MS2 predicts that cubic PbTiO3 (external pressure of 3 GPa) has a cell volume per atom of 12.0 Å^3/atom. As measured, PbTiO3 (P4mm) at ambient pressure has a volume of 12.62 Å³/atom (298 K, diffraction).
r²SCAN gives Pt6AgIn (P4/mmm) ((110) in-plane biaxial strain of +1%) a cell volume per atom of 16.1 Å^3/atom.
PBE predicts that Y3Sc4N7 (C2/m) (C2/m ordered phase, 52% dissimilar pairs) has a cell volume per atom of 12.9 Å^3/atom.
PBEsol predicts that ZnMn2O4 (I4_1/a) (remark: not the ground state) has a cell volume per atom of 10.6 Å^3/atom. When ZnMn2O4 (I41/amd) is measured, the volume is 10.80 Å³/atom (diffraction).
PBEsol gives In7P4As2Sb (Cm) a cell volume per atom of 27.4 Å^3/atom.
MACE-MPA-0+D3(BJ) (machine-learned potential) predicts that rhombohedral KNbO3 has a cell volume per atom of 13.4 Å^3/atom. In the lab, KNbO3 (P4mm) shows a volume of 12.98 Å³/atom (diffraction).
PET-OMat-S (machine-learned potential) predicts that Nb2TiVO8 (C2/m) has a cell volume per atom of 11.6 Å^3/atom.
vdW-DF2 gives ZrSi4CGe4 (R3m) (external pressure of 3 GPa) a cell volume per atom of 20.9 Å^3/atom.
PBE gives ScInAl2N4 (P1) (P1 ordered phase, 67% dissimilar pairs) a cell volume per atom of 12.7 Å^3/atom.
SCAN gives SiGe (I-4m2) a cell volume per atom of 16.7 Å^3/atom.
GFN1-xTB (tight binding) gives beta-Si3N4 ((11-20) in-plane biaxial strain of +3%) a cell volume per atom of 11.7 Å^3/atom. Experiment gives unstrained Si3N4 (P63/m) a volume of 10.39 Å³/atom (150 K, diffraction).
PBE predicts that LiTaRu2 (Fm-3m) has a cell volume per atom of 14.3 Å^3/atom.
MACE-MPA-0 (machine-learned potential) gives HfSn2SiO8 (Cmmm) (+1.5% biaxial strain in the (001) plane) a cell volume per atom of 11.6 Å^3/atom.
PBE predicts that HgZnSn2O6 (R3) has a cell volume per atom of 12.9 Å^3/atom.
PET-OMat-S (machine-learned potential) gives HfCoNiSi2 (F222) (F222 order) a cell volume per atom of 13.4 Å^3/atom.
PET-OMat-S+D3(BJ) (machine-learned potential) gives YF3 (P-3m1) a cell volume per atom of 14.7 Å^3/atom. When YF3 (Pnma) is measured, the volume is 11.95 Å³/atom (diffraction).